Within r²SCAN+D3(BJ)-ATM+SOC, 1T'-TaTe<sub>2</sub> in C2/m is found to have a density of states within about 0.4 eV of the Fermi level of 0.371 states/eV per atom. A neutral As vacancy (next to 2 Nb and 4 Ta) in TaNbAs2 in Imm2 (under -2.4% of biaxial strain in the (001) plane ({001} on the underlying tetragonal axes), 36-atom cell, from the pure elements) was studied in SOGGA11, where its formation energy equals 3.72 eV. In the lab, Co (phase not stated) shows a mean surface energy of 1.95 J/m² (at melting point). Within PET-OMat-S (machine-learned potential), a (0001)-oriented surface of Co in R-3m (22.6 Å thick) is found to have a surface energy of 2.20 J/m2. The (110) surface of NiVO4 in C2/c (4.5 Å film) was studied in PBEsol+SOC, where its magnetic moment equals 0.15 μB/atom. Within PBEsol, the (100) surface of Cu2InAlTe4 in I-42m (15.2 Å film) is found to have a surface energy of 0.55 J/m2. Within PET-MAD-S 1.6+D3(BJ) (machine-learned potential), K<sub>2</sub>RbH<sub>2</sub>F in I4/mmm is found to have a volume of 21.7 Å³/atom. CdHg4SeS4 in P1 was studied in Stillinger-Weber (force field), where its shear modulus (Hill average) equals 25.78 GPa, its Young's modulus (Hill average) equals 68.16 GPa, its highest zone-centre vibration of the computed cell equals 353.4 cm⁻¹, its energy of mixing from CdHg4Se5 and CdHg4S5 in the I-4 structure equals 1.567 meV/atom, its Poisson's ratio (Hill average) equals 0.322 and its longitudinal speed of sound in a polycrystal equals 3.673 km/s. The (110) surface of ScNbRuRh in F-43m (8.9 Å film) was studied in r2SCAN, where its surface energy equals 1.79 J/m2. Substitutional Bi on the Se site (next to 3 Zr) in ZrHfS<sub>2</sub>Se<sub>2</sub> in P2/m (1-in-8 replacement) was studied in HSE06+D3(BJ) (remark: doubtful: it includes the strain energy of another functional's geometry), where its substitution energy equals 3.02 eV. P substituting for Te in CaGeTe2 in R-3m (1 in 14) was studied in r2SCAN, where its substitution energy equals 1.38 eV. the yttrium indium nitride YIn<sub>2</sub>N<sub>3</sub> in Immm was studied in r2SCAN, where its lattice constant a equals 3.359 Å, its lattice constant b equals 4.814 Å, its lattice constant c equals 9.909 Å, its density equals 7.473 g/cm³, its mean distance to the nearest neighbour equals 2.333 Å and its mean distance from Y to its 6 nearest neighbours equals 2.396 Å. In the lab, InMnNi2 (Fm-3m) shows a = 6.071 Å (L2_1, X-ray diffraction). L21 InMnNi<sub>2</sub> was studied in PBEsol, where its lattice constant a equals 5.959 Å. A (010)-oriented surface of Zn<sub>2</sub>Pb<sub>3</sub>S<sub>2</sub>Te<sub>3</sub> in Cm (4.1 Å thick) was studied in PBEsol, where its ionization potential equals 5.21 eV. A (10-10)-oriented surface of titanium ruthenium phosphide TiRuP in P-62m (21.5 Å thick) was studied in r²SCAN+SOC, where its work function equals 3.88 eV. A (101)-oriented surface of Mg<sub>4</sub>GaSn intermetallic in P4/mmm (11.4 Å thick) was studied in HSE06 (remark: doubtful), where its density of states within about 0.2 eV of the Fermi level equals 0.421 states/eV per atom. Substitutional Li on the Cu site in delafossite CuYO<sub>2</sub> in R-3m (1-in-13 replacement) was studied in LDA (remark: doubtful: it includes the strain energy of another functional's geometry), where its substitution energy equals -2.32 eV. A (010)-oriented surface of manganese rhodium silicide Mn<sub>2</sub>Rh<sub>3</sub>Si in Cmmm (18.9 Å thick) was studied in r2SCAN, where its work function equals 4.65 eV. Within PBEsol, Sc substituting for Cr (12-fold site) in Cr23C6 in Fm-3m (1 in 23) is found to have a density of states within about 0.4 eV of the Fermi level of 0.859 states/eV per atom. A neutral Ni-on-Fe antisite in Fe2Ni7 in P-62m (27-atom cell, Ni-rich) was studied in PBEsol, where its formation energy equals 0.26 eV. Within PBEsol, a neutral Ag vacancy (5-fold site) in Ba2AuAg3Sn4 in P-4m2 (30-atom cell, from the pure elements) (remark: doubtful: it relaxed to a cell whose proportions differ from the given one's by over 8%) is found to have a formation energy of 0.79 eV. Within WC, V<sub>2</sub>PbSrBaO<sub>8</sub> in R3m is found to have an electron effective mass of 0.93 m_e. Within HSE06, neutral He in an interstitial position in Li<sub>9</sub>NS<sub>3</sub> in Pm-3m (52-atom simulation cell) is found to have a computed widest gap near the Fermi level of 3.483 eV and a computed gap between filled and empty levels of 3.483 eV. Within PET-OMAD-S (machine-learned potential), a neutral W-on-Hf antisite in hafnium niobium tungsten nitride HfNb<sub>2</sub>WN<sub>2</sub> in P4mm (vs. pure elements, 24 atoms/cell) is found to have a formation energy of 2.41 eV. A (010)-oriented surface of ordered InAs<sub>0.2</sub>Sb<sub>0.8</sub> in Cm (4.6 Å thick) was studied in r2SCAN, where its ionization potential equals 5.07 eV. Substitutional Bi on the Ni site in B20 NiSi in P2<sub>1</sub>3 (1-in-16 replacement) was studied in r2SCAN, where its substitution energy equals 5.78 eV. the titanium nitride Ti<sub>3</sub>N in R-3c was studied in N12, where its density of states within about 0.4 eV of the Fermi level equals 0.861 states/eV per atom. Within PBEsol, the magnesium aluminum gallium oxide Mg<sub>2</sub>Al<sub>3</sub>GaO<sub>8</sub> in R-3m is found to have a mean electronic relative permittivity of 3.235, a long-wavelength refractive index (mean over directions) of 1.799 and a birefringence (extraordinary less ordinary index) of 0.035. Within mBEEF, PrCa<sub>4</sub>B<sub>3</sub>O<sub>10</sub> in Cm is found to have a largest spin moment on one atom of 1.907 μB. A neutral Pt-on-S antisite (site 2 of 8) in PtTiNb2S8 in P3m1 (36-atom cell) was studied in r2SCAN, where its density of states within about 0.4 eV of the Fermi level equals 0.389 states/eV per atom. Experimentally, bulk Lu2O3 (Ia-3) has a band gap of 5.5 eV (optical edge). A (0001)-oriented surface of lutetium oxide Lu<sub>2</sub>O<sub>3</sub> in R-3c (7.4 Å thick) was studied in HSE06, where its computed band gap equals 3.56 eV. ScAgSn intermetallic in P6<sub>3</sub>mc was studied in HSE06, where its density of states within about 0.4 eV of the Fermi level equals 0.210 states/eV per atom. Within MACE-MPA-0 (machine-learned potential), Zn<sub>2</sub>Cd<sub>2</sub>S<sub>3</sub>Se in Cm is found to have an elastic Debye temperature of 246.1 K.